Simulation summary

[GGA-PBEsol] monoclinic aluminium niobate (space group C2/m), under uniaxial strain of +2.4% in the [100] direction: maximum first-shell bond length around niobium = 2.280 angstrom, average transverse strain = -0.653 %
[PBE+D3] InGa2Al3N6 (indium gallium aluminum nitride) (space group Cm), -1.2% (010) biaxial strain: CBM effective mass = 0.24 mₑ
[r2SCAN+D3(BJ)-ATM] Cs2SeBr6 (space group Fm-3m), +1% biaxial strain in the (001) plane: wavenumber of the lowest-lying optical phonon at the Brillouin zone centre (negative if imaginary) = 38.98 1/cm, average high-frequency dielectric constant = 4.053, polarization-averaged long-wavelength refractive index = 2.013, Δn (ne − no) = 0.005
[r²SCAN] L12 ThRh3: cell volume per atom = 17.3 Å^3/atom [expt.: volume = 18.17 Å³/atom (diffraction)]
[GGA-PBEsol] GdIn3 (space group Pm-3m): cell volume per atom = 24.1 Å^3/atom
[GGA-PBE] W3Ag intermetallic (space group P2/m), at p = 7.5 GPa: cell length a = 2.677 angstrom, cell length b = 4.520 angstrom, lattice constant c = 5.364 angstrom, crystal density = 17.14 g/cc, avg. NN distance rNN = 2.677 angstrom, minimum first-shell distance around W = 2.677 angstrom
[GGA-PBE] YAlO3 (yttrium orthoaluminate) (space group R32): calculated smallest valence-to-conduction band gap at the same k-point = 4.260 eV
[GGA-PBE] Ge2SbAuTe5 (space group P3m1): cell volume per atom = 28.1 Å^3/atom
[PBE0@PBE] Cs6ZnSnS6 (space group Cm): calculated band gap = 3.81 eV
[GGA-PBE] IrAgCdSn intermetallic (space group P21): mean density of states in a window of roughly ±0.2 eV centred on EF = 0.249 states/eV per atom
[PET-OMat-S (machine-learned potential)] Sn5C4Ge (space group Imm2): formation energy per atom = 0.72 eV/atom
[rSCAN] 2H-silicon carbide: cell volume per atom = 10.3 Å^3/atom [expt.: volume = 10.34 Å³/atom (diffraction)]